Simulation summary

* LaY2AlC (P4/mmm, No. 123): r²SCAN volume per atom 25 Å³/atom
* Mo2O3(PO4)2 (P21/m): r²SCAN volume per atom 14 Å³/atom; vs measured: Mo2O3(PO4)2 (Pnma): volume = 13.79 Å³/atom (diffraction)
* SrCa2YRh (P4/mmm, No. 123): r²SCAN volume per atom 35 Å³/atom
* Mg6Rh2Au (P-3m1, No. 164): r²SCAN volume per atom 17 Å³/atom